LuTlS2 (space group R-3m) was studied in PET-MAD-S 1.6 (machine-learned potential), where its average volume per atom equals 25 Å3/atom.

Within DFT-r2SCAN, La3Sn2Ga (space group P-3m1) is found to have an average volume per atom of 30 Å3/atom.

Within DFT-r2SCAN, ZrTi3S8 (space group R-3m) (at 3 GPa) is found to have an average volume per atom of 20 Å3/atom.

rhombohedral Ag₂BaRh (space group #166) was studied in MACE-MPA-0 (machine-learned potential), where its average volume per atom equals 26 Å3/atom.

Within DFT-HSE06, orthorhombic Hg₃Te₄Zn (space group #38) is found to have an average volume per atom of 34 Å3/atom.

Experimentally, unstrained BaO3Ti (R3m) has a volume of 12.85 Å³/atom (diffraction). rhombohedral BaO₃Ti (+1.6% biaxial strain in the (11-20) plane) was studied in MACE-MPA-0 (machine-learned potential), where its average volume per atom equals 14 Å3/atom.

Within DFT-r2SCAN, rhombohedral Ba₄Se₃Te (space group #166) is found to have an average volume per atom of 38 Å3/atom.

In the lab, Cl6Rb2Sn (Fm-3m) shows a volume of 28.94 Å³/atom (diffraction). vacancy-ordered double perovskite Cl₆Rb₂Sn was studied in DFT-r2SCAN, where its average volume per atom equals 29 Å3/atom.

orthorhombic Cl₂O₂S (space group #43) (at 2 GPa) was studied in r2SCAN+D3(BJ), where its average volume per atom equals 19 Å3/atom.

tetragonal AgF₄Sc (space group #123) was studied in DFT-PBEsol, where its average volume per atom equals 13 Å3/atom.

Within DFT (LDA), monoclinic CdPb₂SnTe₄ (space group #10) is found to have an average volume per atom of 31 Å3/atom.

Within DFT-HSE06, monoclinic Ag₂Cu₂Rh (space group #12) is found to have an average volume per atom of 15 Å3/atom.